DFT results

(11-22)-oriented hexagonal V5Ge3B surface (space group P6_3/mcm) | r²SCAN | surface formation energy: 2.2 J/m^2
trigonal Cs2HfF6 (space group P-3m1) | r²SCAN | atomic volume: 20 A^3/atom [experiment: volume 19.65 Å³/atom (diffraction)]
trigonal MgAs2O6 (space group P-31m) | r2SCAN+U | formation energy from the elements: -1.9 eV/atom
(101)-oriented tetragonal ScZnGa2 surface (space group P4/mmm) | r²SCAN | surface formation energy: 1.4 J/m^2
Sc4GaTe3 (space group P2/c), (010) surface | r²SCAN | work function φ: 3.5 eV
(11-20)-oriented hexagonal Pd2BiTe surface (space group P-6m2) | r2SCAN+rVV10 | surface formation energy: 0.9 J/m^2
orthorhombic MgNiIn (space group Fddd) | GGA-PBEsol | magnetic moment: 0.0 Bohr magnetons per atom
ScAlO3 perovskite, neutral aluminum vacancy | r²SCAN | net moment change per monovacancy (ΔM_vac): 1 Bohr magnetons
orthorhombic WP2 | r²SCAN | magnetic moment: 0.0 Bohr magnetons per atom
tetragonal Al2CS (space group I-42d), lithium replacing aluminum | the study of a defect (r2SCAN, against HSE06's band edges) | defect formation enthalpy at mid-gap EF under the growth conditions most favourable to the defect: 3.72 eV
W2Si (space group Fddd), (100) surface | r²SCAN | work function φ: 4.5 eV
tetragonal LuCoIn4Sn (space group P4/mmm) | r2SCAN+rVV10 | bulk modulus K: 74 GPa
(221)-oriented B2 PdIn surface | r²SCAN | surface formation energy: 1.0 J/m^2
(201)-oriented monoclinic Nb3Mo7 surface (space group C2/m) | r2SCAN+rVV10 | surface formation energy: 3.4 J/m^2
YAlGe (space group Cmcm), (001) surface | r²SCAN | surface formation energy: 1.1 J/m^2
orthorhombic Nb3N2 (space group Immm) | r²SCAN | volumetric mass density: 8.24 g/cm^3 | energy above the convex hull of competing phases: 96 meV per atom | cohesive energy Ec: 6.85 eV/atom | DOS(EF): 0.54 per eV per atom
Cu5Sn2S7 (space group C2) | r²SCAN | atomic volume: 19 A^3/atom [experiment: volume 19.59 Å³/atom (293 K, diffraction)]
orthorhombic PbSc3Te2 (space group Immm) | r2SCAN+rVV10 | magnetic moment: 0.0 Bohr magnetons per atom
hexagonal Ir2Sn3 (space group P6_3/mmc) | r²SCAN | magnetic moment: 0.0 Bohr magnetons per atom
Ti2Si (space group I4/mcm), (001) surface | GGA-PBEsol | work function φ: 4.5 eV
PbZrF6 (space group C2/m) | G0W0@r2SCAN (with r2SCAN's spin-orbit coupling added) | calculated min. direct gap (G0W0, incl. SOC): 7.72 eV | calculated offset of the smallest direct gap above the band gap in G0W0 with SOC: 0.08 eV
tetragonal Sc4Al2O (space group I4/mmm) | r²SCAN | elastic shear modulus: 38 GPa | tensile modulus: 99 GPa
trigonal BaCu2GeSe4 (space group P3_121) | an optimally tuned hybrid (PBE-based) | tuned percentage of short-range HF exchange: 33.3 % | spread Ω of the Wannier function used in the optimal tuning: 2.64 Å²
Ga2BiP (space group I-42d), Li on Ga's site | r2SCAN, against HSE06's band edges | depth ΔE of the deepest defect level from the closer of Ec and Ev: 0.12 eV
hexagonal Ca2InN (space group P6_3/mmc) | r²SCAN | elastic shear modulus: 18 GPa | tensile modulus: 49 GPa
perovskite GdTiO3 | r2SCAN+rVV10 | Wulff shape elongation: 1 | Wulff shape flatness: 1.01 | percentage area of the main crystallographic form in the equilibrium habit: 48 % | average surface energy of the equilibrium crystal shape: 1.636 J/m^2 | formation energy ΔEf for a 5 nm crystallite: -3.409 eV/atom | sphericity of the Wulff shape: 0.95
Mn3Si (space group Fm-3m), (331) surface | r²SCAN (remark: perhaps lowered by a distortion) | surface formation energy: 1.8 J/m^2
Zr3AsTe3 (space group P63/m) | GGA-PBEsol | calculated E_gap: 0.0 eV
ThTi2O6 (space group C2/m) | HSE | calculated E_gap: 4.7 eV
chalcopyrite AgGaTe2 | an optimally tuned hybrid (PBE-based, with a spin-orbit correction) | calculated Eg^dir − Eg (optimally tuned hybrid): 0.00 eV
(01-18)-oriented rhombohedral SrSn3Se4 surface (space group R-3m) | r²SCAN | surface formation energy: 0.1 J/m^2
MgAuIn (space group F-43m), (110) surface | r2SCAN+rVV10 | work function φ: 4.1 eV